* MnTe [P63/mmc], +1% biaxial strain in the (11-20) plane: DFT-r2SCAN (remark: doubtful: the gap is so narrow that the bands may be crossed or inverted) calculated min. direct gap 0.795 eV; vs observed: unstrained MnTe (NiAs type, P63/mmc): smallest direct gap 1.3 eV (approximate)
* CuMgO2 [Cm, No. 8]: DFT-PBEsol electronic DOS in a window of about ±0.4 eV centered on the Fermi energy 0.754 states/eV per atom, spin polarisation near the Fermi level -6.08 %, largest local spin magnetic moment μ_spin 0.222 μ_B
* trirutile V2WO6: DFT-r2SCAN largest local spin magnetic moment μ_spin 1.840 μ_B; vs observed: ordered moment 0.9 μB (for V, neutron powder diffraction)
* GaAl3N4 [P3m1, No. 156], +1.5% shear strain between [1-100] and [0001]: DFT-PBE electron band mass 0.27 mₑ